{"compound": "VScN2", "space_group": "Fd-3m, no. 227", "method": "r²SCAN", "formation energy [eV/atom]": -1.7}
{"compound": "InMn6Mo3Ti2", "space_group": "Immm, no. 71", "method": "r²SCAN", "max. atomic moment [μ_B]": 3.15, "magnetisation μ_0M [T]": 0.74, "absolute value of the spin polarization at E_F [%]": 13}
{"compound": "TiEuPrO4", "space_group": "P21/c, no. 14", "method": "r2SCAN+U", "D_calc [g/cm³]": 6.91, "E_hull (compound itself excluded from the hull) [meV/atom]": 38, "N(E_F) [per eV per atom]": 0.24}
{"compound": "Os3PaB", "space_group": "P63/mmc, no. 194", "system": "(10-13) slab", "method": "r²SCAN", "surface formation energy [J m⁻²]": 2.5}
{"compound": "Sc3S4", "space_group": "Cmmm, no. 65", "method": "r²SCAN", "formation energy [eV/atom]": -2.2}
{"compound": "ilmenite AgSbO3", "space_group": "R-3, no. 148", "method": "DD-RSH-CAM with spin-orbit coupling", "computed VBM–CBM gap [eV]": 3.3, "measured": "optical gap = 2.5 eV (at room temperature, by spectroscopic ellipsometry, on a pressed pellet)"}
{"compound": "Al2O8P2", "space_group": "Imm2, no. 44", "method": "r²SCAN", "atomic volume [Å³ per atom]": 19, "measured": "Al2O8P2 (P3121): volume = 12.86 Å³/atom (diffraction)"}
{"compound": "PrVO4", "space_group": "I41/amd", "method": "HSE", "remark": "4f levels left out", "computed E_g (direct) [eV]": 4.62, "measured": "band gap = 3.06 eV (optical absorption)"}